According to TASK, CrF₅ (Pbcm, No. 57) has a max. atomic spin moment ms of 1.140 Bohr magnetons. According to PBEsol, a neutral Sc vacancy (site 3 of 3) in Sc2GeO5 (C2/c) (48-atom cell) has a max. atomic spin moment ms of 0.492 Bohr magnetons. According to HSE06, a (0001) film of Ba (about 14 Å thick, with Eu for the outermost Ba) has a max. atomic spin moment ms of 6.844 Bohr magnetons. According to HISS, AgCoCl₃ (Cmc2₁, No. 36) (remark: not the ground state) has a max. atomic spin moment ms of 2.690 Bohr magnetons. According to HISS, Co3CuAl2 (P4mm) has a max. atomic spin moment ms of 1.843 Bohr magnetons. At the r2SCAN level, the RbAmO₂F₂(11-20) surface (R-3m, No. 166) (d_slab = 4.2 Å) shows a max. atomic spin moment ms of 3.427 Bohr magnetons. At the PBEsol level, neutral Cᵢ in Zr₂FePd₉ (P4/mmm, No. 123) (periodic cell with 24 atoms) (remark: doubtful: the result may have an error that comes from the set-up or the analysis) shows a max. atomic spin moment ms of 2.814 Bohr magnetons. According to Hartree-Fock, H₃CuZnO₃Cl (P2₁/m, No. 11) has a max. atomic spin moment ms of 0.932 Bohr magnetons. At the BLYP level, K2Li2RhO4 (C2/m) shows a max. atomic spin moment ms of 0.584 Bohr magnetons. According to HSE06, the rhombohedral LaNiO₃(11-20) surface (d_slab = 8.1 Å) has a max. atomic spin moment ms of 1.086 Bohr magnetons. According to HSE06+D3(BJ), ordered MoVS₁.₅Se₂.₅ (P3m1, No. 156) has a max. atomic spin moment ms of 1.239 Bohr magnetons. At the RS-DDH level, Sb_Si in Sr₃SiO (Imma, No. 74) (1 in every 8 substituted) shows a max. atomic spin moment ms of 0.023 Bohr magnetons. According to r2SCAN, Mg₆Nb₄O₁₅F (Cm, No. 8) has a max. atomic spin moment ms of 0.709 Bohr magnetons. According to HSE06, Co6BSi2 (P-62m) has a max. atomic spin moment ms of 1.617 Bohr magnetons. According to r2SCAN+D3(BJ), Ba3LaRu2O9 (P63/mmc) has a max. atomic spin moment ms of 0.869 Bohr magnetons. Experimentally, it has an ordered moment of 1.3 μB (for Ru, at 1.5 K, by neutron powder diffraction, on a polycrystal). At the DD-RSH-CAM level, Sb_Pb in HPb₂PF₁₀ (P-1, No. 2) (1 in every 4 substituted) (remark: doubtful: differences from other cells or methods may come from unequal k-meshes, smearings or other settings) shows a max. atomic spin moment ms of 0.202 Bohr magnetons. According to HSE06, Cs₂NaTiF₆ (Fm-3m, No. 225) has a max. atomic spin moment ms of 0.905 Bohr magnetons. At the r2SCAN+rVV10 level, Se₃₆S₁₇I (C2, No. 5) shows a max. atomic spin moment ms of 0.186 Bohr magnetons. At the r2SCAN+rVV10 level, Ba₂NiN₂ (I4/mmm, No. 139) shows a max. atomic spin moment ms of 1.078 Bohr magnetons. At the r2SCAN level, the (100) surface of LiEuO2 (Pnma) (11.3 Å film) shows a max. atomic spin moment ms of 6.053 Bohr magnetons. At the N12 level, SrRuTeO₆ (P312, No. 149) shows a max. atomic spin moment ms of 1.399 Bohr magnetons. At the PBE0-1/3 level, neutral V_Bi in Cs₂LiBi (Cmcm, No. 63) (periodic cell with 32 atoms) shows a max. atomic spin moment ms of 0.015 Bohr magnetons. According to WC, V₅O₁₂ (P1, No. 1) has a max. atomic spin moment ms of 0.756 Bohr magnetons. According to HSE06, Na₂ZnCuF₆ (Amm2, No. 38) has a max. atomic spin moment ms of 0.863 Bohr magnetons.